First-principles data

InBiCl6 in P312
functional: DFT-LDA
theoretical E_gap: 3.0 eV

Al2AsSb in P-4m2
functional: HSE06 hybrid DFT
theoretical E_gap: 1.4 eV

V2Al in I4/mmm
functional: HSEsol+SOC
theoretical E_gap: 0.0 eV

GdSnN in P4/nmm, at 0.5 GPa
functional: HSEsol
theoretical E_gap: 0.0 eV

Hg4ZnS4Te in Imm2, fixed Cd4ZnS4Te cell
functional: r2SCANh
theoretical E_gap: 0.2 eV

VCu2 in Cmcm, fixed VAu2 cell
functional: r2SCAN meta-GGA
theoretical E_gap: 0.0 eV

Ga4PAs3 in Amm2, fixed In4PAs3 cell
functional: DFT-LDA
theoretical E_gap: 0.0 eV
experiment: Ga4PAs3 (alloy, F-43m): band gap = 1.72 eV (film, photoluminescence)

bcc tantalum metal
functional: MS-B86bl
theoretical E_gap: 0.0 eV
experiment: band gap = 0 eV (a metal, no gap)

ilmenite-type zinc metagermanate in R-3, fixed ZnTiO3 cell
functional: WC
theoretical E_gap: 2.0 eV

rock-salt CaO in Fm-3m, -2% biaxial strain in the (111) plane
functional: DD-RSH-CAM
theoretical E_gap: 6.9 eV
experiment: unstrained CaO (rock-salt, Fm-3m): band gap = 7.09 eV

Cu3Sn2S2 in R-3m
functional: HSE06 hybrid DFT
theoretical E_gap: 0.0 eV

Mg2CdZnO4 in R-3m, P = 15 GPa
functional: r2SCANh
theoretical E_gap: 3.6 eV

ZnSnAsSb in R3m
functional: HSEsol+SOC
theoretical E_gap: 0.2 eV

Ga2AsSb in P3m1
functional: r2SCAN0
theoretical E_gap: 0.9 eV
experiment: GaAs0.5Sb0.5 (alloy, F-43m): band gap = 0.81 eV

Be3ZnSe4 in P-43m, (110)-plane biaxial strain: +0.5%
functional: r2SCAN+D4
theoretical E_gap: 3.1 eV

FrBiBr6 in R-3, +1.5% biaxial strain in the (11-20) plane
functional: mBEEF
theoretical E_gap: 0.6 eV